Simulation summary

Within DFT (r2SCAN), PbZnSeTe (R3m, rhombohedral) is found to have a volume of 33.9 Å³ per atom. Within DFT (PBE), Ti2NbVO8 (Cmm2, orthorhombic) (under uniaxial strain of +2.4% in the [010] direction) is found to have a volume of 11.1 Å³ per atom. Within PET-OMat-S (machine-learned potential), Ti5TaC6 (C2/m) is found to have a volume of 10.4 Å³ per atom. Mg2Cu (P6222, hexagonal) (under uniaxial strain of +1% in the [1-100] direction) was studied in EAM (force field) (remark: doubtful: it relaxed to a cell whose proportions differ from the given one's by over 8%), where its volume equals 19.7 Å³ per atom. When unstrained Mg2Cu (Fddd) is measured, the volume is 18.22 Å³/atom (diffraction). double perovskite Cs2AgAsCl6 (Fm-3m, cubic) was studied in DFT (PBE), where its volume equals 29.5 Å³ per atom. ordered Zr0.25Ti0.75O2 (Cmmm, orthorhombic) (biaxially strained by -2.4% in the (010) plane) was studied in PET-OMat-S (machine-learned potential), where its volume equals 10.8 Å³ per atom. Within revTPSS, cubic perovskite KTO is found to have a volume of 12.9 Å³ per atom. As measured, it has a volume of 12.69 Å³/atom (298 K, diffraction). Within PET-OMat-S (machine-learned potential), Sc5In2N7 (I4/mmm, tetragonal) (under uniaxial strain of -1.5% in the [001] direction) is found to have a volume of 11.9 Å³ per atom. ordered WS1.25Te0.75 (Pm, monoclinic) (pressure: 2 GPa) was studied in PBE+D3(BJ), where its volume equals 19.2 Å³ per atom. Within MACE-MPA-0 (machine-learned potential), delafossite copper tantalum nitride (R-3m, rhombohedral) is found to have a volume of 12.7 Å³ per atom. As measured, it has a volume of 12.38 Å³/atom (293 K, diffraction). MoSTe (P3m1, trigonal) was studied in PBE+D3(BJ), where its volume equals 20.4 Å³ per atom. alpha-quartz germania was studied in DFT (PBEsol), where its volume equals 13.6 Å³ per atom. Experimentally, GeO2 (P3221) has a volume of 13.54 Å³/atom (298 K, diffraction). Within rev-vdW-DF2, SrPbCl4 (P4/nmm) is found to have a volume of 27.1 Å³ per atom. Hf2PtNiGe2 (P-4m2, tetragonal) was studied in DFT (r2SCAN), where its volume equals 17.8 Å³ per atom. Ga2NP (P3m1) was studied in PET-OMat-S (machine-learned potential), where its volume equals 16.1 Å³ per atom. HfTiN (Pmn21, orthorhombic) was studied in PET-OMAD-S (machine-learned potential), where its volume equals 13.5 Å³ per atom. TiAlN2 (Pmmn, orthorhombic) was studied in DFT (PBEsol), where its volume equals 8.8 Å³ per atom. Within rigid-ion Morse (force field), Si2GeO6 (C2, monoclinic) (under uniaxial strain of -1.5% in the [100] direction) is found to have a volume of 13.6 Å³ per atom. Within MACE-MPA-0 (machine-learned potential), Sc2GaN3 (P-3m1) is found to have a volume of 10.9 Å³ per atom. aluminum arsenide (AlAs) (under uniaxial strain of +4.5% in the [001] direction) was studied in PET-MAD-S 1.6 (machine-learned potential), where its volume equals 23.3 Å³ per atom. Measurements on unstrained AlAs (F-43m) find a volume of 22.67 Å³/atom (diffraction). Within DFT-LDA, BaAl2ZrO6 (P4/mmm, tetragonal) is found to have a volume of 10.2 Å³ per atom. Within DFT (r2SCAN), KMgBi (P4/nmm, tetragonal) is found to have a volume of 33.8 Å³ per atom. Within DFT (r2SCAN), HfZr2N3 (P-3m1, trigonal) (under uniaxial strain of -2.4% in the [11-20] direction) is found to have a volume of 11.8 Å³ per atom. ordered Sn0.5Ge0.5 (Fmmm, orthorhombic) (biaxially strained by +4.5% in the (001) plane) was studied in DFT (PBE), where its volume equals 24.6 Å³ per atom. Within DFT (PBEsol), neodymium cuprate (Nd2CuO4) (I4/mmm, tetragonal) (biaxially strained by -1.5% in the (001) plane) is found to have a volume of 12.4 Å³ per atom. In experiments on unstrained Nd2CuO4 (I4/mmm), the volume is 13.53 Å³/atom (diffraction). Within MACE-MPA-0 (machine-learned potential), BaPbH6 (R-3m) is found to have a volume of 14.1 Å³ per atom. Within MACE-MPA-0 (machine-learned potential), Pb3GeS2Te2 (P4/mmm, tetragonal) is found to have a volume of 29.9 Å³ per atom. W2Ag (Fmmm, orthorhombic) (under uniaxial strain of +0.75% in the [100] direction) was studied in DFT (PBE), where its volume equals 16.6 Å³ per atom. Fe2CoNi (Amm2, orthorhombic) was studied in MACE-MPA-0 (machine-learned potential) (remark: doubtful: it relaxed to a cell whose proportions differ from the given one's by over 8%), where its volume equals 11.5 Å³ per atom. 6H-zinc(II) selenide (under uniaxial strain of -1.5% in the [1-100] direction) was studied in DFT (PBEsol), where its volume equals 22.2 Å³ per atom. Measurements on unstrained ZnSe (F-43m) find a volume of 22.76 Å³/atom (diffraction). Within DFT (PBEsol), LiAlPI (P63mc, hexagonal) (biaxially strained by -1% in the (0001) plane) is found to have a volume of 25.4 Å³ per atom. Au4Zn (R-3m, rhombohedral) (biaxially strained by +1.2% in the (0001) plane) was studied in MACE-MPA-0 (machine-learned potential), where its volume equals 17.7 Å³ per atom.